Computed values

* SrRh2B2N [I4/mmm, No. 139]: r2SCAN (remark: without LO-TO splitting) top zone-centre optical mode 1168 cm^-1
* TiRuPt [P63/mmc]: optB88-vdW near-Fermi-level density of states (DOS, window half-width ≈ 0.2 eV) 0.639 states/eV per atom
* Y3SnAs4 [Pm-3m, No. 221]: PET-OMAD-S (machine-learned potential) Hill-averaged shear modulus GH 35.63 GPa, E_VRH 92.28 GPa, max. Γ phonon freq. (computed cell) 191.5 cm^-1, ΔH_mix relative to SnAs (Fm-3m) and YAs (Fm-3m) 78.88 meV atom⁻¹, ν_VRH 0.295, polycrystalline longitudinal sound velocity 4.548 km s⁻¹
* Mg2V2O7 [P-1], -0.8% uniaxial strain along [100]: r2SCAN maximum first-shell bond length around magnesium 2.251 Å, average lateral strain 0.301 %
* TlGeP [P3m1, No. 156]: PBEsol computed energy band gap 0.00 eV
* BaNa2SnS2Se2 [C2, No. 5]: PBEsol CBM effective mass 0.30 m0
* Pt2Al [Fm-3m]: r2SCAN computed energy band gap 0.00 eV
* In2Al2P3As [P3m1, No. 156]: PBEsol (remark: without LO-TO splitting) top zone-centre optical mode 430 cm^-1
* Ta2Cu [P21/m, No. 11]: MACE-MPA-0 (machine-learned potential) lowest zone-center optical phonon frequency (negative if imaginary) 69.37 cm^-1
* In4AlAs2P3 [Imm2]: r2SCAN lowest zone-center optical phonon frequency (negative if imaginary) 48.79 cm^-1, average κL at 300 K 20.14 W/(m·K), mean phonon thermal conductivity κph at 300 K, excluding phonon-isotope scattering 20.18 W/(m·K)
* BeInAlSe4 [I-4, No. 82]: mTASK hole effective mass (harmonic mean over directions) 0.484 m0
* YAuO2 [R-3m, No. 166]: r2SCAN lowest zone-center optical phonon frequency (negative if imaginary) 95.98 cm^-1, one-third of the trace of the high-frequency dielectric tensor 5.121, n_avg (long-wavelength limit, mean over directions) 2.263, birefringence (ne − no) -0.108
* Li2AgAsS4 [I-42m, No. 121], +4.5% biaxial strain in the (100) plane: HSE03+SOC computed direct gap Eg,dir 2.487 eV
* Si2SnGe [Cc], +2% uniaxial strain along [001], other dimensions held: r2SCAN strain energy 4.350 meV atom⁻¹, longitudinal stress in uniaxial tension (+) or compression (−) 2.865 GPa
* CuSi [Immm, No. 71], at 5 GPa: HSE06 computed energy band gap 0.00 eV
* Nb2Mo3Al [R-3m]: PBEsol bulk modulus B 215 GPa
* Hf2ZrNbN4 [Pmmm, No. 47]: r2SCAN near-Fermi-level density of states (DOS, window half-width ≈ 0.2 eV) 0.329 states/eV per atom
* CdPdAu6 [I4/mmm, No. 139], at 2 GPa: LDA mean atomic volume 16.4 A^3/atom
* Y4Se3SCl4 [Fmm2, No. 42], +0.75% shear strain between [100] and [001]: r2SCAN+D3(BJ) lowest zone-center optical phonon frequency (negative if imaginary) 62.73 cm^-1
* chalcopyrite CuGaSe2: DD-RSH-CAM computed direct gap Eg,dir 1.777 eV [experimental value: band gap = 1.68 eV (bulk)]
* VB4 [Immm, No. 71]: MS-PBEl near-Fermi-level density of states (DOS, window half-width ≈ 0.2 eV) 0.322 states/eV per atom
* Ti3Mo3AgCu [R3, No. 146]: PBEsol lowest zone-center optical phonon frequency (negative if imaginary) 81.66 cm^-1
* NaLiSe [P4/nmm]: vdW-DF-cx formation energy per atom -1.26 eV/atom
* CdMg3SeTe3 [Amm2, No. 38]: PET-OMat-S+D3(BJ) (machine-learned potential) formation energy per atom -0.76 eV/atom
* Sc2InN3 [Immm, No. 71], at 10 GPa: r2SCAN (remark: without LO-TO splitting) top zone-centre optical mode 593 cm^-1
* rock-salt SnSe [Fm-3m]: HSE06 mean atomic volume 27.0 A^3/atom [experimental value: volume = 27.27 Å³/atom (diffraction)]
* Sr4CdHgAs4 [Cm], +0.5% biaxial strain in the (001) plane: PET-OMat-S (machine-learned potential) strain energy 0.376 meV atom⁻¹, ⟨σ∥⟩ (tension positive) 0.395 GPa
* YSH [P63/mmc, No. 194], on the lattice of YSeH: DD-RSH-CAM computed energy band gap 3.27 eV
* HfSn2S5Se [Cm, No. 8], -4.5% uniaxial strain along [001], other dimensions held: optB88-vdW computed energy band gap 0.32 eV
* SnPbGe2 [P-4m2, No. 115]: PET-OMAD-S (machine-learned potential) (remark: without LO-TO splitting) top zone-centre optical mode 210 cm^-1
* SnSi2Ge3N8 [Pm, No. 6]: r2SCAN ρ 4.860 g/cc, mean nearest-neighbour (NN) spacing 1.787 Å, unit-cell edge length a 7.969 Å, cell length b 3.072 Å, unit cell dimension c 8.060 Å, lattice parameter β (conventional cell) 119.1 °
* Ca2ZnO3 [C2/m, No. 12]: r2SCAN CBM effective mass 0.36 m0